Computed values

At the DFT (PBEsol) level, α-Al2O3 (space group R-3c) shows a volume of 8.6 Å³ per atom. Experimentally, Al2O3 (R-3c) has a volume of 8.53 Å³/atom (diffraction).

According to MACE-MPA-0 (machine-learned potential), IrCoAl2 (space group P4/mmm) (+1% uniaxial strain along [110]) has a volume of 12.7 Å³ per atom.

According to SCAN, zincblende AlSb has a volume of 29.1 Å³ per atom. In experiments on it, the volume is 28.86 Å³/atom (diffraction).

At the DFT (PBEsol) level, Ba2LaTaO6 (space group Pmm2) (under 2 GPa pressure) shows a volume of 17.1 Å³ per atom.

At the DFT (r2SCAN) level, Ga4As3P (space group P-43m) shows a volume of 22.3 Å³ per atom.

According to PET-OMat-S (machine-learned potential), ordered Hf0.5Zr0.5O2 (space group I41/a) has a volume of 11.4 Å³ per atom.

At the PET-MAD-S 1.6 (machine-learned potential) level, Sc2InAlN4 (space group Pmmm) (under 10 GPa pressure) shows a volume of 10.5 Å³ per atom.

At the DFT (PBEsol) level, ordered W0.5Mo0.5N (space group P3m1) (under 2 GPa pressure) shows a volume of 9.9 Å³ per atom.

According to DFT (PBEsol), cubic CsPbF3 (space group Pm-3m) (-1% [001] uniaxial strain) has a volume of 22.0 Å³ per atom. When unstrained CsPbF3 (Pm-3m) is measured, the volume is 21.77 Å³/atom (diffraction).

At the DFT (PBEsol) level, cubic ScN shows a volume of 11.2 Å³ per atom. Experiment gives it a volume of 10.94 Å³/atom (diffraction).

According to PBE+U, EuIrP (space group P213) has a volume of 21.2 Å³ per atom.

At the DFT (PBE) level, cubic SrVO3 (spin-restricted) shows a volume of 11.5 Å³ per atom. Experimentally, SrVO3 (Pm-3m) has a volume of 11.32 Å³/atom (diffraction).

At the PET-OMAD-S+D3(BJ) (machine-learned potential) level, GaAlO3 (space group R32) (+2.4% [0001] uniaxial strain) shows a volume of 9.1 Å³ per atom.

According to PET-OMat-S (machine-learned potential), Co2B (space group I4/mcm) (+3% isotropic strain within the (001) plane) has a volume of 8.9 Å³ per atom. When unstrained Co2B (I4/mcm) is measured, the volume is 8.85 Å³/atom (diffraction).

At the DFT (PBEsol) level, CeTi (space group R-3m) shows a volume of 20.6 Å³ per atom.

According to DFT (r2SCAN), Co4B3 (space group C2/c) has a volume of 8.1 Å³ per atom.